Task: estimate the r²SCAN+D3(BJ) result for LiO6Sc2Ta in R3, no. 146 (+2.25% biaxial strain in the (0001) plane, other dimensions held).
Answer: strain energy per atom 12.64 meV atom⁻¹ and average of the two in-plane principal stresses (tension taken as positive) 7.574 GPa

Q: What does PBEsol give for BiF3 in Cmcm, no. 63?
A: The volume is 13.5 Å^3/atom.
As measured, BiF3 (Fm-3m) has a volume of 12.10 Å³/atom (295 K, diffraction).

Q: What does HSE06+D3(BJ) give for BiSb3Se4Te2 in Pm, no. 6?
A: The computed band gap Eg is 0.59 eV.

Q: What does PET-MAD-S 1.6 (machine-learned potential) give for CuSb3Zr2 in P-4m2, no. 115?
A: The formation enthalpy is -0.52 eV per atom.

Q: What does r2SCAN give for TaNi in Cmcm?
A: The density of states N(E) averaged over approximately EF ± 0.2 eV is 0.838 states/eV per atom and the mean carrier speed at the Fermi energy is 2.545 10⁵ m/s.

Q: What does r2SCAN give for Pb2Mg2STe2Se in Amm2 (remark: doubtful: the gap is so narrow that the bands may be inverted)?
A: The me* is 0.18 mₑ.

Q: What does r2SCAN give for NiMn in R-3m?
A: The formation enthalpy is 0.09 eV per atom.

Q: What does PBEsol give for CaSr in R-3m, no. 166?
A: The formation enthalpy is 0.02 eV per atom.

Task: estimate the r2SCAN result for Al4Co3Ni in Im-3m, no. 229.
Answer: formation enthalpy -0.58 eV per atom

Q: What does r²SCAN+SOC give for Al3Hf2Pt in Cmmm, no. 65?
A: The computed band gap Eg is 0.00 eV.

Q: What does HSEsol give for rhombohedral CuLaO3 (remark: without LO-TO splitting)?
A: The maximum zone-center phonon frequency (no LO-TO splitting) is 624 cm⁻¹.

Task: estimate the PET-MAD-S 1.6 (machine-learned potential) result for AlN2Sc in Pmc21, no. 26 (+0.75% uniaxial strain along [010]) (remark: doubtful: it relaxed to a cell whose proportions differ from the given one's by over 8%).
Answer: strain energy per atom 0.342 meV atom⁻¹ and applied uniaxial stress (σ > 0 for tension) 1.044 GPa

Q: What does PBEsol give for Ru2PtIn in I4/mmm?
A: The lowest q = 0 optical phonon frequency ν_opt (minus sign if imaginary) is 143.4 cm⁻¹, the phonon contribution to the basal-plane electrical resistivity at 300 K is 19.64 uOhm cm, the 300 K lattice-scattering resistivity along c is 26.46 uOhm cm, the λ is 0.411 and the electron MFP at 300 K is 4.892 nm.

Task: estimate the HSE06 result for MgNi3S4 in P-43m, no. 215 (+3% shear strain between [001] and [110]).
Answer: computed band gap Eg 0.00 eV

Q: What does LDA give for VW in Fd-3m, no. 227?
A: The volume is 14.0 Å^3/atom.

Task: estimate the HSEsol result for Ba4BiOP in I4mm, no. 107.
Answer: computed band gap Eg 1.03 eV

Q: What does MGGAC give for SbVZr in I4/mmm, no. 139?
A: The density of states N(E) averaged over approximately EF ± 0.2 eV is 0.553 states/eV per atom.

Task: estimate the r2SCAN result for AlBaCu2S4 in I-42m, no. 121 (remark: doubtful).
Answer: room-temperature resistivity 128.6 uOhm cm

Task: estimate the r2SCAN result for S5Se3Sn3Ti in R3m, no. 160.
Answer: volume 24.2 Å^3/atom

Task: estimate the r2SCAN result for GaLiSSe in I212121, no. 24.
Answer: static dielectric constant κ 7.7

Task: estimate the LDA (VWN) result for AsCaRu in P-6m2, no. 187 (remark: doubtful).
Answer: mean carrier speed at the Fermi energy 3.406 10⁵ m/s

Task: estimate the HSE06 result for Ge2ZnZr in P4/nmm, no. 129.
Answer: B0 112 GPa

Q: What does DD-r²SCANH+SOC give for HgTe5Zn4 in R3m, no. 160 (at 1.5 GPa)?
A: The computed minimum direct band gap is 1.264 eV.

Task: estimate the PBEsol result for Mg2CdZnSe4 in Cm.
Answer: B0 52 GPa